Calculated properties

According to DFT-LDA, Pb2TiO4 (I4/mmm) (at 12 GPa) has a computed smallest direct gap of 1.329 eV.

At the PET-OMAD-S (machine-learned potential) level, Cu2HgSe2SnTe2 (P1) (ordered, space group P1, 50% unlike pairs) shows a volume of 26.7 Å³/atom.

At the PET-OMat-S (machine-learned potential) level, Br3Zn (C2) shows a lowest optical phonon at the zone centre (negative if imaginary) of 25.19 cm⁻¹.

At the hybrid DFT (HSE06) level, TiNi4Zn2Ge (P4/mmm) (P4/mmm order with 100% unlike pairs) shows a computed band gap of 0.00 eV.

At the SCAN level, Mg3Cd2HgSe6 (P3m1) (at 8 GPa) shows a hole mass (harmonic mean over directions) of 0.373 m_e.

At the SevenNet-l3i5 (machine-learned potential) level, Cd4GeHfO8 (C2/m) shows a lowest optical phonon at the zone centre (negative if imaginary) of 52.22 cm⁻¹.

At the DFT (r2SCAN) level, Li2PbS2Se2Sn (P2) (+0.75% equibiaxial strain in (001)) shows a volume of 24.2 Å³/atom.

According to DFT (PBEsol), Ni3V4 (P6/mmm) has an energy of formation of -0.21 eV/atom.

At the DFT (r2SCAN) level, Co4Ni3Ru (Pmm2) (remark: doubtful; without LO-TO splitting) shows a top optical phonon of 269 cm-1.

At the GLLB-SC level, AsNO (Cc) (on the lattice of PNO) shows a computed band gap of 4.91 eV.

At the DFT (PBEsol) level, Ag2NaS3SeV (Cm) (remark: doubtful) shows a static permittivity of 5.4.

According to DFT-LDA, TiMoN (I41md) has a density of states within about 0.2 eV of the Fermi level of 0.748 states/eV per atom.

At the SevenNet-0 (machine-learned potential) level, Hf3CoNi2Si3 (P3m1) (+4.5% uniaxial strain along [0001]) shows an energy relative to the unstrained cell of 6.843 meV/atom and a uniaxial stress, positive in tension of 2.883 GPa.

According to MACE-MPA-0 (machine-learned potential), IrS4Tl4 (C2/m) (remark: without LO-TO splitting) has a top optical phonon of 300 cm-1.

According to MACE-MPA-0 (machine-learned potential), InPO4 (P6222) (remark: without LO-TO splitting) has a top optical phonon of 1125 cm-1.

According to optB88-vdW, C10H2I2O2S2 (P2_1/c) (under 1.5 GPa) has a hole mass (harmonic mean over directions) of 1.293 m_e.

At the DFT (PBEsol) level, Pd3Pt3ScY5 (Imm2) (remark: without LO-TO splitting) shows a top optical phonon of 215 cm-1.

At the DFT (r2SCAN) level, CaGe2PdPt (I-4m2) shows a bulk modulus of 101 GPa.

In the lab, PbSe (Fm-3m) at ambient pressure shows a volume of 28.71 Å³/atom (diffraction). At the SCAN level, B2 PbSe (under 2 GPa) shows a volume of 25.4 Å³/atom.

According to hybrid DFT (HSE06), CaCu3Te4 (P-43m) has a volume of 26.0 Å³/atom.

At the PET-OMat-S (machine-learned potential) level, InPd4 (Imma) (remark: without LO-TO splitting) shows a top optical phonon of 211 cm-1.

At the PET-MAD-S 1.6 (machine-learned potential) level, BiZr5 (Cmmm) shows a lowest optical phonon at the zone centre (negative if imaginary) of 79.71 cm⁻¹.

At the AK13 level, CsNa2Se4Ta (I-42m) (lattice parameters set to CsNa2VSe4 values) shows a computed band gap of 2.86 eV.

At the HISS level, TiCo (Pnma) (remark: doubtful: it relaxed to a cell whose proportions differ from the given one's by over 8%) shows a density of states within about 0.2 eV of the Fermi level of 0.276 states/eV per atom.

At the DFT (r2SCAN) level, PdIn2Br4Cl2 (I4/mmm) shows an energy of formation of -0.71 eV/atom.

At the EV93 level, Cd6S5Te (R3) (-0.5% uniaxial strain along [1-100]) shows a computed smallest direct gap of 1.573 eV.

At the DFT (PBEsol) level, CoLiSnTi (F-43m) shows a hole mass (harmonic mean over directions) of 1.327 m_e, a shear modulus (Hill average) of 77.28 GPa, a Young's modulus (Hill average) of 194.5 GPa, an elastic constant C11 of 221.6 GPa and an elastic constant C12 of 90.41 GPa.

At the PET-OMAD-S (machine-learned potential) level, Al2Rh2Sn (P-3m1) shows a lowest optical phonon at the zone centre (negative if imaginary) of 115.2 cm⁻¹.

At the AM05 level, Ag6Au2Bi (Immm) shows a computed band gap of 0.00 eV.

At the hybrid DFT (HSE06) level, Zr5Se4 (I4/m) shows a volume of 21.9 Å³/atom.

According to DFT (r2SCAN), Be3Cd2S5 (I-4m2) has a volume of 18.3 Å³/atom.

At the DFT (PBEsol) level, ZrCrSb (Pnma) shows an energy of formation of -0.33 eV/atom.